zinc-blende scandium nitride | GGA-PBEsol | mean atomic volume 14.2 Å^3/atom; vs measured: ScN (Fm-3m): volume = 10.94 Å³/atom (diffraction)
BeOs<sub>2</sub>Si (110) surface [No. 225], thickness t = 4.1 Å | MACE-MPA-0 (machine-learned potential) | surface energy per unit area 2.35 J m-2
Si2GeSn [P3m1], In substituting for Si (next to 1 Ge and 3 Sn), 12.5% In | r²SCAN | unit cell dimension a 4.077 Å | cell length c 6.908 Å | ⟨d<sub>NN</sub>⟩ (dopant site, 4-fold coordination) 2.669 Å | atomic volume change ΔΩ/Ω<sub>0</sub> 2.822 %
Ga2Te5 [I4/m], Ge substituting for Ga, 1 in 8 | r²SCAN | substitutional energy 1.42 eV
SnSiS2Te2 [Pm] | PBE+D3(BJ) | unit cell dimension a 6.249 Å | lattice parameter b 3.523 Å | cell length c 6.603 Å | mass per unit volume 5.330 g/cc | mean nearest-neighbor separation 2.515 Å | cell angle beta (conventional cell) 92.52 °
antifluorite lithium sulfide (110) surface [No. 225], thickness t = 6.1 Å | GGA-PBE | mean nearest-neighbor separation 2.406 Å | distance between the top and bottom atomic planes of the slab 3.986 Å | shortest interatomic contact 2.388 Å
nickel monoaluminide, slab cut parallel to the (110) plane, ~14 Å thick, outermost Al replaced by Mg | GGA-PBEsol | vacuum work function 4.08 eV
ε-gallium telluride, 2D slab, layer count 3 | HSE06@PBE | ionization energy 4.91 eV; vs measured: GaTe (C2/m): ionisation energy = 4.95 eV
rhombohedral Al4C3 [R-3m] | GGA-PBEsol | unit cell dimension a 3.339 Å | cell length c 24.98 Å; vs measured: a = 3.339, c = 24.996 Å (D71)
Sn<sub>2</sub>Ge<sub>4</sub>Se<sub>3</sub>Te<sub>3</sub> [No. 8] | GGA-PBEsol | shortest interatomic contact 2.650 Å
rock-salt silver chloride (001) surface, thickness t = 14.0 Å | GGA-PBE | electron affinity χ 4.50 eV; vs measured: AgCl (Fm-3m): electron affinity = 3 eV
Ga<sub>6</sub>TeSe<sub>5</sub> [No. 8] | DFT-LDA | electron band mass 0.10 m_e
α-gallium oxide (0001) surface [No. 167], thickness t = 4.5 Å | PBE0@PBE | electron affinity χ 3.21 eV; vs measured: Ga2O3 (C2/m): electron affinity = 4 eV
Ga<sub>2</sub>AlP<sub>3</sub> [No. 156], Sn on the Ga site (site 2 of 2), substituted fraction x = 1/8 | GGA-PBE | unit cell dimension a 3.934 Å | cell length c 9.584 Å | ⟨d<sub>NN</sub>⟩ (dopant site, 4-fold coordination) 2.544 Å | atomic volume change ΔΩ/Ω<sub>0</sub> 2.625 %
Ge<sub>2</sub>SeTe [No. 11], 2D slab, 1L | rev-vdW-DF2 | electron affinity χ 3.86 eV
Ti2Pd3 [Cmcm], (001) surface, 4.6 Å film | GGA-PBEsol (remark: doubtful: the cells may differ in a second way, such as a distortion that only some of them made, so their differences needn't come from the stated change) | vacuum work function 4.42 eV